Simulation summary

- ordered Ge0.125Si0.875 (Cm): PBEsol cell volume per atom 20.4 Å^3/atom
- TaTiIr2 (P4/mmm): MACE-MPA-0 (machine-learned potential) cell volume per atom 15.4 Å^3/atom
- BaCaHf2O6 (Amm2): MACE-MPA-0 (machine-learned potential) cell volume per atom 14.4 Å^3/atom
- Ba2TiTaO6 (P4/mmm), (110) in-plane biaxial strain of -3%: MACE-MPA-0 (machine-learned potential) cell volume per atom 13.3 Å^3/atom
- chalcopyrite MgGeP2: PET-MAD-S 1.6 (machine-learned potential) cell volume per atom 22.2 Å^3/atom
- zinc-blende GaP, (110) in-plane biaxial strain of -1%: PET-OMAD-S (machine-learned potential) cell volume per atom 19.8 Å^3/atom; vs lab value: unstrained GaP (F-43m): volume = 20.24 Å³/atom (diffraction)
- Au3CuSn4 (P2/m), uniaxially strained by -3% along [001]: PBEsol cell volume per atom 21.3 Å^3/atom
- SnSi5 (P2_1/m), (001) in-plane biaxial strain of +2%: r2SCAN cell volume per atom 22.9 Å^3/atom
- wurtzite InSb, uniaxially strained by +0.8% along [1-100]: PBE+D3 cell volume per atom 36.0 Å^3/atom; vs lab value: unstrained InSb (F-43m): volume = 33.85 Å³/atom (diffraction)
- Ga4P2AsSb (Pmm2), (100) in-plane biaxial strain of +1%: SevenNet-0+D3(BJ) (machine-learned potential) cell volume per atom 22.6 Å^3/atom
- GeSiN2O (Cm), uniaxially strained by -1.5% along [010]: CHGNet 0.3.0+D3(BJ) (machine-learned potential) cell volume per atom 12.5 Å^3/atom
- PdIn (Pm-3m), -1% uniaxial strain along [110]: MACE-MPA-0 (machine-learned potential) cell volume per atom 17.8 Å^3/atom
- Sr2ZrTiO6 (I4/m): PBEsol cell volume per atom 12.8 Å^3/atom
- In4PAs3 (R3m): r2SCAN cell volume per atom 27.8 Å^3/atom
- Cu2SbBr (P3m1), external pressure of 1 GPa: LDA cell volume per atom 22.0 Å^3/atom
- Lu4GaNbO10 (Cc): SevenNet-0+D3(BJ) (machine-learned potential) cell volume per atom 14.1 Å^3/atom
- ZnSnO2 (P2_1/m): rev-vdW-DF2 cell volume per atom 15.4 Å^3/atom
- Zn4SSe2Te (Pm): PET-MAD-S 1.6 (machine-learned potential) cell volume per atom 23.3 Å^3/atom
- CoNi3Ge2Si2 (Pm): PBE cell volume per atom 12.9 Å^3/atom
- MgAl2O4 (R3m), (0001) in-plane biaxial strain of -1%: rigid-ion Morse (force field) cell volume per atom 9.2 Å^3/atom; vs lab value: unstrained MgAl2O4 (Fd-3m): volume = 9.42 Å³/atom (diffraction)
- Gd2LaNi13C2 (P6/mmm): PBE+U cell volume per atom 13.1 Å^3/atom
- KLaZr2O6 (Pmm2): SCAN cell volume per atom 14.2 Å^3/atom
- hcp Pd (P6_3/mmc), (10-10) in-plane biaxial strain of +2%: EAM (force field) cell volume per atom 15.1 Å^3/atom; vs lab value: unstrained Pd (Fm-3m): volume = 14.71 Å³/atom (diffraction)
- TiO2 (Pnma): Buckingham (force field) (remark: doubtful: it relaxed to a cell whose proportions differ from the given one's by over 8%) cell volume per atom 17.2 Å^3/atom; vs lab value: TiO2 (P42/mnm): volume = 10.40 Å³/atom (diffraction)